DFT results

| Crystal | Space group | System | Functional | Remark | Volume [Å^3/atom] | lab value |
|---|---|---|---|---|---|---|
| Hg₃SSeTe | Imm2 | - | PET-OMat-S (machine-learned potential) | - | 31.4 | - |
| tetragonal Zn$_{2}$GeO$_{4}$ | I-42m, No. 121 | - | PBEsol | - | 13.1 | Zn2GeO4 (R-3): volume = 13.41 Å³/atom (diffraction) |
| monoclinic ScAlPAs | Cm, No. 8 | - | HSE06 | - | 24.4 | - |
| monoclinic MgV$_{2}$O$_{6}$ | C2/m, No. 12 | uniaxial [100] strain of -3.6% | r²SCAN | doubtful: a label or description may not fit the structure that was computed | 12.5 | unstrained MgV2O6 (C2/m): volume = 11.28 Å³/atom (diffraction) |
| tetragonal TiTaGe | I4/mmm, No. 139 | - | PBEsol | - | 16.7 | - |
| delafossite YCuO2 | R-3m | - | HSE06 | - | 15.3 | - |
| tetragonal LaIr$_{2}$SiAs | I4mm, No. 107 | - | r2SCAN+SOC | - | 18.0 | - |
| rock-salt MgSe | Fm-3m | -1.5% uniaxial strain along [111] | PET-MAD-S 1.6 (machine-learned potential) | - | 20.3 | - |
| monoclinic Y$_{4}$In$_{3}$GaSe$_{2}$ | Pm, No. 6 | - | HSE06 | - | 24.9 | - |
| hexagonal Ti$_{6}$RuAlC$_{4}$ | P-6m2, No. 187 | - | r²SCAN | - | 12.2 | - |
| orthorhombic MgCd$_{3}$Te$_{4}$ | Amm2, No. 38 | - | r²SCAN | - | 34.9 | - |
| rhombohedral LiYSSe | R3m, No. 160 | - | MS1 | - | 21.9 | - |
| rhombohedral In$_{3}$GaP$_{3}$Sb | R3m, No. 160 | uniaxial [1-100] strain of +1.5% | r2SCAN+SOC | - | 26.7 | - |
| orthorhombic GaB$_{4}$N$_{4}$Sb | Imm2, No. 44 | - | optPBE-vdW | - | 9.6 | - |
| tetragonal Ti$_{2}$VSi$_{2}$ | P4/mbm, No. 127 | - | MACE-MPA-0 (machine-learned potential) | - | 14.6 | - |
| tetragonal CdLaCuGa$_{2}$ | I-4m2, No. 119 | - | PBEsol | - | 19.8 | - |
| trigonal Ni$_{2}$In$_{3}$ | P-3m1, No. 164 | - | r²SCAN | - | 17.6 | volume = 17.65 Å³/atom (diffraction) |
| monoclinic Cu$_{2}$CdSiSTe$_{2}$Se | Cm, No. 8 | - | PET-OMAD-S (machine-learned potential) | - | 23.6 | - |
| GeP2 | Pa-3 | - | MACE-MPA-0 (machine-learned potential) | - | 18.1 | - |
| GeSi8C | R3m | - | HSE06 | - | 18.4 | - |
| orthorhombic Cd$_{2}$HgZnSe$_{3}$S | Pmm2, No. 25 | -1.2% (001) biaxial strain | LDA | - | 24.9 | - |
| rhombohedral MgHg$_{3}$SeTe$_{3}$ | R3m, No. 160 | -1.6% (0001) biaxial strain | r²SCAN | - | 32.9 | - |
| tetragonal BSi$_{2}$P | I-42d, No. 122 | under 8 GPa pressure | PBEsol | - | 14.3 | - |
| tetragonal Ti$_{2}$NbSi$_{2}$ | P4/mbm, No. 127 | uniaxial [110] strain of -1.5% | r2SCAN+SOC | - | 15.2 | - |
| Si3Ge2Sn | I-4m2 | -1.2% uniaxial strain along [001] | LDA | - | 22.4 | - |
| trigonal NiRu$_{2}$Al$_{3}$ | P-3m1, No. 164 | - | PET-OMat-S (machine-learned potential) | - | 13.0 | - |
| tetragonal Nb$_{4}$CN$_{2}$ | I-4m2, No. 119 | - | PET-MAD-S 1.6 (machine-learned potential) | - | 12.3 | - |
| rhombohedral In$_{3}$GaSe$_{4}$ | R3m, No. 160 | - | MACE-MPA-0+D3(BJ) (machine-learned potential) | - | 28.9 | - |
| Hf3GeO8 | P-43m | - | PET-OMAD-S (machine-learned potential) | - | 10.5 | - |
| NbO | Pm-3m | at 2.5 GPa | PET-OMAD-S (machine-learned potential) | - | 12.2 | NbO (Pm-3m) at ambient pressure: volume = 12.44 Å³/atom (diffraction) |
| tetragonal SrPd$_{2}$SnP | I4mm, No. 107 | - | r²SCAN | - | 20.6 | - |
| cubic K$_{2}$HfWO$_{6}$ | Fm-3m, No. 225 | - | vdW-DF3-opt2 | - | 12.9 | - |